DFT results

According to MS2, a two-dimensional (2D) nanosheet of chromium sulfide bromide (uniaxial strain of -2.4% in the sheet plane, transverse to the shortest primitive vector) has an electron affinity of 4.80 eV. At the rev-vdW-DF2 level, CuGe2ZrO5 in P3m1 shows a density of 4.710 g/cm^3, an average nearest-neighbor distance of 2.023 Å, a cell length a of 3.200 Å, a length of lattice vector c of 15.11 Å and a mean bond length between the Zr site and its 6 nearest neighbours of 2.098 Å. At the PBEsol level, Ca2MnFeSi2 in P-4m2 shows a cell length a of 3.875 Å, a length of lattice vector c of 7.486 Å, a density of 3.650 g/cm^3, an average nearest-neighbor distance of 2.547 Å, a shortest bond length from Ca to its first coordination sphere of 2.962 Å and a longest Ca bond length in the first coordination shell of 3.112 Å. According to GLLB-SC, ordered Ga0.5Al0.5N in Pmn21 (-1.5% (100) biaxial strain) has a directionally averaged hole effective mass (harmonic mean) of 0.695 m0. According to PBE, GaAlSb2 in P3m1 (-4.5% biaxial strain in the (11-20) plane, other dimensions held) has a lowest ω_opt(Γ) (< 0 if imaginary) of 24.50 cm-1. According to PET-OMAD-S (machine-learned potential), In5Cl9 in R-3c has a mean atomic volume of 27.0 Å3/atom. Experimentally, In5Cl9 (R-3c) has a volume of 28.01 Å³/atom (diffraction). At the vdW-DF level, InB3N4 in Pmm2 (remark: doubtful: so small a gap may close between the k-points) shows a computed band-gap energy of 0.08 eV. At the r2SCAN level, GaTiO3 in Pm-3m shows a mean atomic volume of 11.3 Å3/atom. According to PET-OMat-S (machine-learned potential), HgPbSe2 in P3m1 has a mean atomic volume of 35.5 Å3/atom. According to PBEsol, Sc5InN6 in C2/m has a directionally averaged hole effective mass (harmonic mean) of 0.529 m0. At the LAK level, a two-dimensional (2D) nanosheet of WMo2S4TeSe (in-plane strain: -1.5%, biaxial) shows a computed minimum direct energy gap of 2.015 eV. According to HSEsol, lead zirconate in Amm2 ((001)-plane biaxial strain: +2.4%, cell clamped out of plane) has a computed band-gap energy of 3.61 eV. According to LDA, Ga2CS in P3m1 ((0001)-plane biaxial strain: +3%, cell clamped out of plane) has a strain energy per atom of 24.26 meV per atom and an average in-plane stress (σxx + σyy)/2 (tensile > 0) of 7.785 GPa. According to HSE06@PBE, Hg2CdTe3 in C2 (-1.2% (001) biaxial strain) has a computed band-gap energy of 1.09 eV. At the PBEsol level, ZrSiO4 in F-43m (on the lattice of TiSiO4) shows a computed minimum direct energy gap of 5.133 eV. At the PET-OMat-S (machine-learned potential) level, Mn2AlB2 MAB phase in Cmmm shows a mean atomic volume of 9.0 Å3/atom. In experiments on it, the volume is 9.35 Å³/atom (diffraction). According to PET-OMAD-S (machine-learned potential), Heusler LuCu2In has a lowest ω_opt(Γ) (< 0 if imaginary) of 107.5 cm-1. At the HSE06 level, a two-dimensional (2D) nanosheet of titanium dioxide shows a computed band-gap energy of 4.25 eV. According to PBEsol, Ba2CaNb3O9 in Cmmm has a cell length a of 5.729 Å, a b-axis lattice constant of 17.12 Å, a length of lattice vector c of 4.040 Å, a density of 6.181 g/cm^3, an average nearest-neighbor distance of 2.180 Å and a shortest bond length from Ba to its first coordination sphere of 2.849 Å. At the BLYP level, Cr3Si-type trimolybdenum silicide shows an E_form of -0.16 eV atom⁻¹. In experiments on it, the formation enthalpy is -27.82 kcal/mol (298 K). At the LDA level, strontium selenide in Fm-3m (shear strain of +2.4% between the [001] and [110] directions) (remark: without LO-TO splitting) shows a highest phonon wavenumber at q = 0 (without LO–TO splitting) of 145 cm-1. In the lab, unstrained SrSe (Fm-3m) shows a zone-centre TO phonon of 141 cm⁻¹. At the optB86b-vdW level, SrZrNi4P4 in C2/m ((100)-plane biaxial strain: -1.5%, cell clamped out of plane) shows a D(E) averaged from about 0.2 eV below to about 0.2 eV above EF of 0.312 states/eV per atom. At the PBE+U level, CsAgMnF6 in Imma shows an E_form of -2.47 eV atom⁻¹. At the GLLB-SC level, tin nitride in I-43d (remark: doubtful) shows a directionally averaged hole effective mass (harmonic mean) of 0.988 m0.